Simulation summary

When a neutral Sb-on-Te antisite (site 2 of 6) in a sheet of BiSb3Te6 (20-atom cell) is calculated with GGA-PBEsol (remark: doubtful), the electron work function is 5.0 eV.
When orthorhombic Ir3Pt (010) (Pmmn, #59) (7.7 Å film) is calculated with GGA-PBE, the electron work function is 5.6 eV.
When tetragonal PbBi (110) (P4/mmm, #123) (12.5 Å film) is calculated with r2SCAN+SOC, the electron work function is 3.8 eV.
When a (001) film of Au3Ag2 (about 7 Å thick ({110} on the underlying cubic axes)) is calculated with GGA-PBEsol, the electron work function is 4.3 eV.
We ran rVV10 on a freestanding sheet of trigonal ScGe2SbS5 (P3m1, #156) (2 layers) (remark: doubtful) and found that its electron work function is 6.7 eV.
When the (110) surface of RuIrNiCu (Pmm2) (8.7 Å film) is calculated with DFT-LDA, the electron work function is 5.4 eV.
When tetragonal Mn2B (101) (I4/mcm, #140) (4.8 Å film) is calculated with GGA-PBE (remark: doubtful), the electron work function is 4.6 eV.
In the lab, C (graphene, P63/mmc) shows a work function of 4.6 eV (monolayer). We ran r2SCAN meta-GGA on a freestanding sheet of hexagonal graphite (C) (1 layer) (remark: doubtful) and found that its electron work function is 4.3 eV.
We ran GGA-PBE on cubic YPdGe (110) (F-43m, #216) (6.8 Å film) and found that its electron work function is 3.5 eV.
We ran rSCAN on orthorhombic Pt2GeSi (100) (Pmn21, #31) (9.1 Å film) and found that its electron work function is 5.0 eV.
Experiment gives the (001) surface of Ni (Fm-3m) a work function of 5.22 eV ((001) face). We ran GGA-PBE on gamma-Ni (001) (6.9 Å film) and found that its electron work function is 4.9 eV.
We ran GGA-PBEsol on orthorhombic LaAsTe (010) (Pnma, #62) (6.2 Å film) and found that its electron work function is 3.9 eV.
We ran DFT-LDA on orthorhombic Mn2CuSn (100) (Ama2, #40) (8.6 Å film) and found that its electron work function is 4.5 eV.
We ran GGA-PBEsol on the (100) surface of PdNiSi2 (Pmn21) (5.1 Å film) and found that its electron work function is 4.6 eV.
When a sheet of TaWSe4 (C2/m) (1 layer) is calculated with PBE+D3(BJ), the electron work function is 5.3 eV.
We ran GGA-PBEsol on rock-salt ScSe (001) (10.9 Å film) and found that its electron work function is 3.4 eV.
We ran r2SCAN meta-GGA on the (010) surface of Ti2HfCN2 (Imm2) (6.5 Å film) and found that its electron work function is 2.9 eV.
We ran rev-vdW-DF2 on the (110) surface of TiCuAl2 (P4/mmm) (8.1 Å film) and found that its electron work function is 4.4 eV.
We ran GGA-PBEsol on the (11-20) surface of NbWMo (P3m1) (4.5 Å film) and found that its electron work function is 4.5 eV.
We ran GGA-PBE on cubic LiRhAl2 (110) (Fm-3m, #225) (6.4 Å film) and found that its electron work function is 4.2 eV.
We ran r2SCAN meta-GGA on orthorhombic NiCuO4 (110) (Imma, #74) (4.0 Å film) and found that its electron work function is 6.8 eV.
When B2 YCu (110) (9.7 Å film) is calculated with r2SCAN meta-GGA, the electron work function is 3.3 eV.
When tin at the bismuth position (SnBi) (site 2 of 3) in a sheet of Bi3SbTe6 (1 in 6) is calculated with HSE06 hybrid DFT (remark: doubtful), the electron work function is 5.2 eV.
We ran r2SCAN meta-GGA on tetragonal TiVCN (110) (P4/mmm, #123) (8.3 Å film) and found that its electron work function is 3.6 eV.
Experimentally, La (P63/mmc) has a work function of 3.3 eV (thermal work function). When the (001) surface of fcc La (Fm-3m) (7.7 Å film) is calculated with r2SCAN+D3(BJ), the electron work function is 2.8 eV.
When the (11-20) surface of In2PSb (R-3m) (8.0 Å film) is calculated with GGA-PBE, the electron work function is 4.1 eV.
We ran DFT-LDA on orthorhombic Rb2PdTe2 (100) (Immm, #71) (6.0 Å film) and found that its electron work function is 3.3 eV.
When rhombohedral Sn4P3 (10-11) (R-3m, #166) (3.5 Å film) is calculated with PBE+D3, the electron work function is 4.1 eV.
We ran DFT-LDA on the (001) surface of alpha-ZrSi (Pnma) (10.6 Å film) and found that its electron work function is 4.1 eV.
When a (110) film of IrAl (about 11 Å thick, with Ga for the outermost Al) is calculated with rev-vdW-DF2, the electron work function is 5.2 eV.
When NbN (phase not stated) is measured, the work function is 3.92 eV. When WC-type NbN (11-20) (7.4 Å film) is calculated with rVV10, the electron work function is 4.4 eV.
When hexagonal Ta5NbN6 (10-10) (P-62m, #189) (13.5 Å film) is calculated with GGA-PBEsol, the electron work function is 4.7 eV.